DFT results

With r2SCAN+rVV10, we obtain for a (100)-oriented surface of GeS (P4/nmm, #129) (top layer a half layer of GeS, then GeS, from the bulk band edges) an ionization potential of 4.59 eV. When GeS (orthorhombic (GeS-type, Pnma)) is measured, the ionisation energy is 5.7 eV (photoemission). With HSE06 hybrid DFT, we obtain for a (110)-oriented surface of Mg2TiO4 (P4122, #91) (top layer a half layer of Mg, then MgTiO3, from the bulk band edges) an ionization potential of 7.30 eV. Calculations on a (110)-oriented surface of Cs3CoCl5 (I4/mcm, #140) (top layer Cs, then 2 Cl, from the bulk band edges) with r2SCAN+U+rVV10 yield an ionization potential of 6.05 eV. With HSE06 hybrid DFT, we obtain for a (10-1)-oriented surface of SO3 (P21/c, #14) (top layer O, then S, from the bulk band edges) an ionization potential of 10.61 eV. With r2SCAN+rVV10, we obtain for a (010)-oriented surface of C8H12Li2N2O13 (P21/m, #11) (top layer 2 H, then C2HO2, from the bulk band edges) an ionization potential of 8.38 eV. With r2SCAN+U, we obtain for the (10-17) surface of ZnMnO3 (R-3) (ending in O over ZnO and Mn, from the bulk band edges) an ionization potential of 7.16 eV. With HSE06 hybrid DFT, we obtain for a (010)-oriented surface of Hg2(H4TeO6)(H6TeO6)·2H2O (P-1, #2) (top layer H (out of HO), then O (out of HO), H (out of HO), H, O (out of HO) and O, from the bulk band edges) an ionization potential of 5.97 eV. With r2SCAN+U, we obtain for the (103) surface of Ba3Fe2O6 (I4/mmm) (ending in Ba over O, from the bulk band edges) an ionization potential of 3.35 eV. Calculations on a (010)-oriented surface of Co3Fe(PO4)4 (Pm, #6) (top layer 2 O, then Co2P2O4, from the bulk band edges) with r2SCAN+U yield an ionization potential of 8.90 eV. Calculations on a (100)-oriented surface of BaAuScTe3 (P21/m, #11) (top layer Au, then Te, from the bulk band edges) with HSE06 hybrid DFT yield an ionization potential of 4.35 eV. Calculations on the (101) surface of KPrF4 (Pnma) (ending in F over half a plane of F, K, half a plane of F and Pr, from the bulk band edges) with HSE06 hybrid DFT (remark: 4f levels left out) yield an ionization potential of 9.37 eV. Calculations on a (12-1)-oriented surface of BaMn(PO4)F2 (P21/c, #14) (top layer F, then F (out of OF), O, 2 Mn and O, from the bulk band edges) with HSE06 hybrid DFT yield an ionization potential of 7.75 eV. With HSE06 hybrid DFT, we obtain for a (001)-oriented surface of MgScRhO4 (Imma, #74) (top layer a half layer of Mg, then Rh2O4, from the bulk band edges) an ionization potential of 4.81 eV. Calculations on a (101)-oriented surface of SrSc2Se4 (Pnma, #62) (top layer Se, then ScSe, Se and Se, from the bulk band edges) with r2SCAN+rVV10 yield an ionization potential of 6.06 eV. Calculations on a (100)-oriented surface of α-AgF2 (Pbca, #61) (top layer a half layer of F, then a half layer of Ag, F, a half layer of F and Ag, from the bulk band edges) with HSE06 hybrid DFT yield an ionization potential of 8.53 eV. Calculations on a (10-10)-oriented surface of Mg3Ta6O11 (P-3m1, #164) (top layer a half layer of O, then MgO, from the bulk band edges) with r2SCAN meta-GGA yield an ionization potential of 3.89 eV. With HSE06 hybrid DFT, we obtain for the (111) surface of In2Ti2O7 (C2/m) (ending in O over O and In, from the bulk band edges) an ionization potential of 7.89 eV. Calculations on a (0001)-oriented surface of W3Se2S4 (P3m1, #156) (top layer S, then W, S and Se, from the bulk band edges) with r2SCAN+rVV10 yield an ionization potential of 5.32 eV. With HSE06 hybrid DFT, we obtain for the (11-20) surface of Mg2FeNbO6 (R3) (ending in O over O, O and Mg2FeNb, from the bulk band edges) an ionization potential of 7.91 eV. Calculations on a (110)-oriented surface of CuZn2AlS4 (I-42m, #121) (top layer Zn2S2, then CuAlS2, from the bulk band edges) with r2SCAN meta-GGA yield an ionization potential of 5.72 eV. With r2SCAN+rVV10, we obtain for a (010)-oriented surface of InTeS (P21/c, #14) (top layer InTe, then 2 S, from the bulk band edges) an ionization potential of 4.87 eV. Calculations on a (101)-oriented surface of Cs2MoS4 (Pnma, #62) (top layer 2 S, then Cs, from the bulk band edges) with r2SCAN+rVV10 yield an ionization potential of 5.65 eV. With r2SCAN+rVV10, we obtain for the (010) surface of AgBS2 (C2/c) (ending in 2 S over Ag, from the bulk band edges) an ionization potential of 5.54 eV. With HSE06 hybrid DFT, we obtain for a (110)-oriented surface of Ni-diopside (CaNiSi2O6) (top layer O (out of SiO2), then SiO (out of SiO2) and O, from the bulk band edges) an ionization potential of 8.74 eV. Calculations on a (111)-oriented surface of NiSi64 (P-43m, #215) (top layer Ni, then 16 Si, from the bulk band edges) with HSE06 hybrid DFT yield an ionization potential of 5.29 eV. With r2SCAN meta-GGA, we obtain for a (110)-oriented surface of beta-BaZrF6 (top layer 2 F, then F, from the bulk band edges) an ionization potential of 9.09 eV. With r2SCAN meta-GGA, we obtain for a (100)-oriented surface of AlV3O9 (C2/c, #15) (top layer a half layer of Al, then O, from the bulk band edges) an ionization potential of 8.49 eV. With HSE06 hybrid DFT, we obtain for a (011)-oriented surface of Ba3Ge2B6O16 (P-1, #2) (top layer O, then O and B, from the bulk band edges) an ionization potential of 7.60 eV. With HSE06 hybrid DFT, we obtain for the (010) surface of InGaS3 (Cmc21) (ending in S over S and Ga, from the bulk band edges) an ionization potential of 7.34 eV. Calculations on a (001)-oriented surface of Zr3GeO8 (I-42m, #121) (top layer 2 O, then ZrGe, from the bulk band edges) with HSE06 hybrid DFT yield an ionization potential of 8.63 eV. Calculations on a (102)-oriented surface of Ba3Sn2 (P43212, #96) (top layer Ba, then Ba and 2 Ba, from the bulk band edges) with r2SCAN meta-GGA yield an ionization potential of 2.25 eV. Calculations on a (10-11)-oriented surface of Cu3VTe3Se (R3m, #160) (top layer a half layer of Cu, then Te, from the bulk band edges) with HSE06 hybrid DFT yield an ionization potential of 4.59 eV.